Computed values

Experiment gives PbTiO3 (macedonite, P4mm) a formation enthalpy of -1198.7 kJ/mol (298.15 K). Within LDA, PbTiO₃ (lead titanate) (space group Amm2, #38) is found to have an energy of formation of -2.59 eV/atom.
In experiments on Bi (R-3m), the density is 9747 kg/m³ and a = 4.546, c = 11.86 Å (hex). rhombohedral Bi (space group R-3m) was studied in PBE, where its density equals 9.438 g/cm³, its mean distance to the nearest neighbour equals 3.108 Å, its lattice constant a equals 4.584 Å, its lattice constant c equals 12.12 Å and its mean distance from the Bi site to its 6 nearest neighbours equals 3.344 Å.
Within PET-OMat-S (machine-learned potential), the Mn-Ru compound MnRu₃ (space group P4/mmm, #123) is found to have an energy of formation of 0.10 eV/atom.
Within PBEsol, Si₂N₂O (disilicon dinitride oxide) (space group Cmc2₁, #36) ((100) in-plane biaxial strain of +3%) is found to have a mean electron mass of 0.45 m_e.
Within PBEsol, a sheet of SnS2 is found to have an ionization energy of 6.75 eV.
the silver tantalum sulfide AgTaS₃ (space group R3c, #161) was studied in PBEsol, where its hole mass (harmonic mean over directions) equals 1.017 m_e, its shear modulus (Hill average) equals 16.97 GPa, its Young's modulus (Hill average) equals 47.80 GPa, its elastic constant C11 equals 126.4 GPa and its elastic constant C12 equals 86.10 GPa.
the hafnium vanadium carbide Hf₅VC₄ (space group P3̄m1, #164) was studied in PBEsol, where its energy of formation equals -0.67 eV/atom.
In experiments on Cu (Fm-3m), the bulk modulus is 142 GPa (0 K). Within LDA, Cu (space group Fm-3m) is found to have a bulk modulus of 189 GPa.
Within r²SCAN, the barium strontium chromium oxide Ba₃SrCr₄O₁₂ (space group Pmmm, #47) is found to have a largest spin moment on one atom of 2.310 μB.
In experiments on unstrained CuMnO2 (C2/m), the volume is 11.38 Å³/atom (diffraction). the copper manganese oxide CuMnO₂ (space group P1̄, #2) ((001) in-plane biaxial strain of +4.5%) was studied in PBEsol, where its volume equals 11.9 Å³/atom.
As measured, RbC8 (Fddd) at ambient pressure has a band gap of 0 eV (a metal, no gap). RbC₈ (rubidium graphite) (space group Fddd, #70) (P = 16 GPa) was studied in PBE, where its theoretical band gap equals 0.00 eV.
Within PBEsol, CsCl-type InLa (space group Pm-3m) (remark: without LO-TO splitting) is found to have a top optical phonon of 104 cm-1.
In experiments on InSb (P63mc), a = 4.571, c = 7.522 Å (nanostructure, X-ray diffraction). In experiments on InSb (cubic, F-43m), the density is 5.78 g/cm³. wurtzite indium antimonide (space group P6₃mc, #186) was studied in r²SCAN, where its lattice constant a equals 4.624 Å, its lattice constant c equals 7.611 Å, its density equals 5.574 g/cm³, its mean distance to the nearest neighbour equals 2.837 Å, its shortest distance from In to its first shell of neighbours equals 2.837 Å and its longest distance from In to its first shell of neighbours equals 2.847 Å.
Within LDA, CaCu5-type YCu₅ (space group P6/mmm, #191) (under biaxial strain of -1.5% in the (0001) plane, other dimensions fixed) is found to have an energy relative to the unstrained cell of 6.180 meV/atom and a mean in-plane stress, positive in tension of -4.866 GPa.
ordered NbSe₁.₅Te₀.₅ (space group P3̄m1, #164) (P3̄m1-ordered, unlike-pair fraction 20%) was studied in PBE (remark: doubtful: it includes the strain energy of another functional's geometry), where its energy relative to the P3m1 order with 20% unlike pairs equals 3.002 meV/atom.
Within PBEsol, Ni3Sb (space group P63/mmc) (+1.5% biaxial strain in the (0001) plane) is found to have a lowest optical phonon at the zone centre (negative if imaginary) of 92.14 cm⁻¹.